Computed values

formula & symmetry & case & method & remark & result & measured \\
\hline
In2Ga2NSb3 & C2 & C_N, site fraction 1/4 & r²SCAN & - & lattice parameter a 12.97 angstrom; b 5.990 angstrom; cell parameter along the c axis 5.978 angstrom; ⟨d⟩ from the doped site to its 2 NNs 1.980 angstrom; relative change in volume per atom 0.309 % & - \\
LaGa3Al & I4mm & (100) surface, t_film = 6.7 Å & LDA & doubtful & N(E) within ~0.2 eV of EF 0.459 states/eV per atom & - \\
Rb4IrO4 & I4/m & (100) surface, 16.3 Å film & PBEsol & not the ground state & magnetic moment 0.33 Bohr magnetons per atom & - \\
CeRuAsO & P4/nmm & (101) surface, 7.2 Å film & PBEsol+SOC & - & surface energy per unit area 1.63 J/m2 & - \\
Tl3FeCl5 & Fmmm & neutral V_Tl (9-fold site), 36-atom host supercell & PBEsol & - & total spin moment ms of the cell 17 μ_B; maximum local spin moment 3.403 μ_B & - \\
wurtz-stannite Ag2CdGeS4 & - & Mo_Ag, site fraction 1/8 & MACE-MPA-0 (machine-learned potential) & - & energy of substitution 1.86 eV & - \\
In4N3As & P3m1 & (11-20) surface, t_film = 7.3 Å & PBEsol+D3(BJ) & - & CBM depth below vacuum 4.60 eV & - \\
TiNi2Al & Fm-3m & - & r2SCAN+rVV10 & - & volume 12.4 Å³ per atom & - \\
HgSe & - & sheet & r2SCAN+rVV10 & - & ionization energy 5.32 eV & - \\
Cs4HgP2 & R-3m & - & HSE06 & - & E_form -0.40 eV per atom & - \\
Sr2AuAl & R3m & (11-20) surface, t_film = 4.5 Å & r²SCAN & - & surface energy per unit area 0.63 J/m2 & - \\
cubic cerium(IV) oxide & - & (110) surface, t_film = 9.5 Å & HSE06 & - & ionization energy 5.62 eV & CeO2 (Fm-3m): ionisation energy = 7.6 eV (film, (100) face, photoelectron spectroscopy) \\